Computed values

* CsPbCl2Br (P4/mbm): HSE calculated band gap 2.72 eV; vs experimental value: CsPbCl2Br (alloy, Pnma): band gap = 2.88 eV
* intermetallic Pt₄ZnAu₃ (Fmm2, No. 42): r2SCAN+SOC energy of formation -0.09 eV/atom